First-principles data

| formula | space group | functional | result | measured |
|---|---|---|---|---|
| C1 Ir7 Rh2 | P-3m1, trigonal | r²SCAN | heat of formation 0.17 eV per atom | - |
| B1 H2 N1 | Pmn21, orthorhombic | the Bethe-Salpeter equation (on r2SCAN's bands) | S_1 exciton binding energy (BSE) 0.836 eV; energy of the first bright exciton relative to the lowest singlet exciton 0.000 meV; total oscillator strength density of the lowest-lying bright exciton 0.18 per nm³; singlet–triplet exchange splitting of the lowest exciton 313.9 meV | - |
| Ce2MnN3 | Immm | r²SCAN | cell volume per atom 13.7 Å³/atom | volume = 13.41 Å³/atom (diffraction) |
| Lu4 Os1 Ru1 | Cmmm, orthorhombic | anisotropic Eliashberg theory in PBEsol | anisotropic Eliashberg T_c 0.0 K | - |
| NaBeH3 | Pnma | HSE06 | net spin moment 0.00 Bohr magnetons per atom | - |
| Na2 O5 Pb2 | Cmcm, orthorhombic | r²SCAN | K_0 80 GPa | - |
| Ca13 Mg8 O42 Te7 | R3, rhombohedral | HSE06 | calculated VBM–CBM gap 4.59 eV | - |
| Ge1 Hg2 O4 | Fddd, orthorhombic | DD-r2SCANH with spin-orbit coupling | calculated VBM–CBM gap 3.16 eV | - |
| As2 Ba3 O5 Sc2 | C2/m, monoclinic | r²SCAN | net spin moment 0.00 Bohr magnetons per atom | - |
| Pd4 Th3 | R-3, rhombohedral | r2SCAN+rVV10 | spin polarization of the current (negative for minority spin) 0.0 %; Fermi velocity (RMS average) 2.89 10⁵ m/s; lowest intraband plasma frequency over all polarization directions 2.33 eV; ρλ product 22.8 10⁻¹⁶ Ω m²; ρ_0λ along the optimal transport axis 17.4 10⁻¹⁶ Ω m²; ρλ along the worst axis 26.9 10⁻¹⁶ Ω m² | - |
| Cu1 Ga1 Te4 Zn2 | I-42m, tetragonal | r²SCAN | density 5.76 g cm⁻³; energy relative to competing phases 5 meV per atom; cohesive energy (E_coh) 2.80 eV per atom | - |
| sellaite (MgF2) | - | PBE0 | calculated VBM–CBM gap 10.16 eV | optical gap = 11.8 eV (single crystal) |